According to HSE06+D3, C3H9ClSi [P2_1/m, no. 11] (+1% biaxial strain parallel to (100)) has a volume of 11.4 Å³ per atom. Measurements on unstrained C3H9ClSi (P21/m) find a volume of 11.72 Å³/atom (157 K, diffraction). At the r2SCAN+D3(BJ) level, CO2 [Pbcn] shows a volume of 14.3 Å³ per atom. When CO2 (Pa-3) is measured, the volume is 14.82 Å³/atom (150 K, diffraction). At the PET-OMAD-S (machine-learned potential) level, ordered Cd0.2Mg0.8S0.4Se0.6 [Imm2, no. 44] shows a volume of 25.1 Å³ per atom. According to PBEsol, NbPd7 [Fm-3m, no. 225] (pressurized to 3 GPa) has a volume of 14.6 Å³ per atom. According to r²SCAN, Pt7Ge [Fm-3m, no. 225] (+2% strain applied along the [110] axis) has a volume of 15.3 Å³ per atom. At the PET-OMAD-S (machine-learned potential) level, D022 NbPd3 [I4/mmm] (-1.5% biaxial strain in the (110) plane) shows a volume of 14.7 Å³ per atom. Experiment gives unstrained NbPd3 (I4/mmm) a volume of 15.01 Å³/atom (diffraction). According to r2SCAN+rVV10, MoSeTe [C2/m] has a volume of 23.5 Å³ per atom. At the r2SCAN+D3(BJ) level, CdSn2O3 [P4mm, no. 99] shows a volume of 17.0 Å³ per atom. According to PBEsol, LaTaN2O [Fmmm, no. 69] (+1.5% biaxial strain parallel to (001)) has a volume of 13.2 Å³ per atom. According to r²SCAN, Ba2RuZnO6 [Fm-3m] (remark: not the ground state) has a volume of 13.1 Å³ per atom. At the PBEsol level, Ti3Co2PdSi3 [Cm, no. 8] shows a volume of 14.4 Å³ per atom. At the PBEsol level, tetragonal silver gallium sulfide (+0.8% biaxial strain parallel to (110)) shows a volume of 21.1 Å³ per atom. When unstrained AgGaS2 (I-42d) is measured, the volume is 21.15 Å³/atom (diffraction). At the LDA level, TiNi3 [Fm-3m, no. 225] shows a volume of 11.1 Å³ per atom. Experimentally, TiNi3 (P63/mmc) has a volume of 11.67 Å³/atom (diffraction). According to r²SCAN, PbCd4Se2Te3 [I-4m2, no. 119] has a volume of 34.8 Å³ per atom. At the PBEsol level, Mn4GaC2As [P-6m2, no. 187] (pressurized to 3 GPa) shows a volume of 10.6 Å³ per atom. At the r²SCAN level, MgCd3Zn2S6 [P3m1] (-3% biaxial strain in the (11-20) plane) shows a volume of 22.4 Å³ per atom. At the HSE06 level, Mn6NO [R-3, no. 148] (remark: not the ground state; doubtful) shows a volume of 9.3 Å³ per atom. According to PET-OMAD-S (machine-learned potential), HgPbTe2 [P6_3mc, no. 186] has a volume of 39.9 Å³ per atom. At the MS0 level, Pb3SnSe4 [C2/m, no. 12] shows a volume of 28.6 Å³ per atom. According to PBEsol, PbSn4S5 [R-3m, no. 166] (+2.4% strain applied along the [0001] axis) has a volume of 24.2 Å³ per atom. According to Stillinger-Weber (force field), ordered ZnS0.5Se0.25Te0.25 [P3m1, no. 156] has a volume of 23.0 Å³ per atom. According to PBEsol, Ti3Pt2NiGe3 [P3m1, no. 156] has a volume of 16.4 Å³ per atom. At the GFN1-xTB (tight binding) level, InGa4Al2As7 [R3m] shows a volume of 23.5 Å³ per atom. According to EAM (force field), CoNi3 [I4/mmm, no. 139] has a volume of 11.0 Å³ per atom.